{"formula": "BaZr(BO3)2", "sg": "R-3", "xc": "HSE", "calculated lowest direct bandgap [eV]": 6.05}
{"formula": "Ba2 Nb3 O10 Rb1", "sg": "No. 1", "xc": "GGA-PBEsol", "calculated lowest direct bandgap [eV]": 2.26}
{"formula": "Li2GeF6", "sg": "P42/mnm", "xc": "r²SCAN", "calculated lowest direct bandgap [eV]": 7.25}
{"formula": "Bi1 Ga1 Lu2 O6", "sg": "No. 36", "xc": "HSE", "calculated lowest direct bandgap [eV]": 4.62}
{"formula": "BaReO3N", "sg": "P41", "xc": "HSE", "calculated lowest direct bandgap [eV]": 4.71, "calculated Eg (with SOC) [eV]": 4.67, "crystallographic density Dx [g/cm^3]": 6.21}
{"formula": "BaCaHf2O6", "sg": "Pmc21", "xc": "HSE", "calculated lowest direct bandgap [eV]": 5.70}
{"formula": "Al1 Be1 Li2 Na1 S4", "sg": "No. 4", "case": "NSP calculation", "xc": "r2SCANh", "calculated lowest direct bandgap [eV]": 5.25, "crystallographic density Dx [g/cm^3]": 1.92}
{"formula": "Cs2PdBr4", "sg": "Cmce", "xc": "r²SCAN", "calculated lowest direct bandgap [eV]": 1.12}
{"formula": "iron trifluoride", "sg": "No. 65", "xc": "r2SCAN+U", "calculated lowest direct bandgap [eV]": 4.05}
{"formula": "H3 O9 P3 Sb2", "sg": "No. 2", "xc": "HSE", "calculated lowest direct bandgap [eV]": 5.22}
{"formula": "C3 N6 Sm2", "sg": "No. 12", "xc": "HSE", "remark": "4f levels left out", "calculated lowest direct bandgap [eV]": 3.79}
{"formula": "Au1 Cs2 Sn2", "sg": "No. 82", "xc": "HSE", "calculated lowest direct bandgap [eV]": 1.53}
{"formula": "Ca1 Se4 Sn1 Sr2", "sg": "No. 8", "xc": "HSE", "calculated lowest direct bandgap [eV]": 1.08}
{"formula": "Li4 N2 Zn1", "sg": "No. 166", "xc": "HSE", "calculated lowest direct bandgap [eV]": 3.12, "crystallographic density Dx [g/cm^3]": 2.82}
{"formula": "As1 B1 O3", "sg": "No. 7", "xc": "r²SCAN", "calculated lowest direct bandgap [eV]": 5.43}
{"formula": "Sb1 Te3 Y3", "sg": "No. 160", "xc": "HSE", "calculated lowest direct bandgap [eV]": 1.62}
{"formula": "rubidium tellurate", "sg": "No. 139", "xc": "HSE", "calculated lowest direct bandgap [eV]": 3.72}
{"formula": "K1 Sb1 Se2", "sg": "No. 15", "xc": "HSEsol", "calculated lowest direct bandgap [eV]": 1.82, "calculated Eg (with SOC) [eV]": 1.67, "crystallographic density Dx [g/cm^3]": 4.15, "energy above the lowest-energy combination of other phases [meV/atom]": -21}
{"formula": "CoCO3", "sg": "R-3c", "xc": "r2SCAN+U", "calculated lowest direct bandgap [eV]": 3.47}
{"formula": "SLAO", "sg": "No. 107", "xc": "r2SCAN+U", "calculated lowest direct bandgap [eV]": 3.73}
{"formula": "barium metatantalate", "sg": "No. 123", "xc": "HSE", "calculated lowest direct bandgap [eV]": 4.02, "expt.": "BaTa2O6 (tetragonal, P4/mbm): band gap 3.8 eV"}
{"formula": "Cs2 I6 Pd1", "sg": "No. 225", "xc": "HSE", "calculated lowest direct bandgap [eV]": 0.57}
{"formula": "Ba1 Lu2 O5 Zn1", "sg": "No. 62", "xc": "HSE", "calculated lowest direct bandgap [eV]": 4.65}
{"formula": "Cl1 O4 Pb1 Re1", "sg": "No. 176", "xc": "HSE", "calculated lowest direct bandgap [eV]": 4.21}
{"formula": "H8 Na1 Tc1", "sg": "No. 38", "xc": "r²SCAN", "calculated lowest direct bandgap [eV]": 3.34}
{"formula": "In1 Na5 O4", "sg": "No. 59", "xc": "GGA-PBE", "calculated lowest direct bandgap [eV]": 1.79}
{"formula": "K5 Na7 O6", "sg": "No. 1", "xc": "HSE", "calculated lowest direct bandgap [eV]": 3.11}
{"formula": "As1 K1 S1 Se1", "sg": "No. 6", "xc": "HSE", "calculated lowest direct bandgap [eV]": 0.97}
{"formula": "chalcostibite copper antimony disulfide", "sg": "No. 62", "xc": "HSE", "calculated lowest direct bandgap [eV]": 1.60, "calculated Eg (with SOC) [eV]": 1.56, "expt.": "smallest direct gap 1.41 eV (orthorhombic chalcostibite, powder, UV-VIS-NIR diffuse reflectance), optical gap 1.4 eV (taken as an indirect edge, at an unstated temperature, by diffuse reflectance, on a powder)"}
{"formula": "VCl3", "sg": "R-3", "xc": "HSE", "calculated lowest direct bandgap [eV]": 2.70, "expt.": "VCl3 (R-3): band gap 2.08 eV (film, 1 layer, 4.3 K, scanning tunnelling spectroscopy)"}
{"formula": "lutetium oxybromide", "sg": "No. 129", "xc": "HSE", "calculated lowest direct bandgap [eV]": 5.60}
{"formula": "Ge2 Hg3 Te8 Tl2", "sg": "No. 5", "xc": "HSE", "calculated lowest direct bandgap [eV]": 1.36}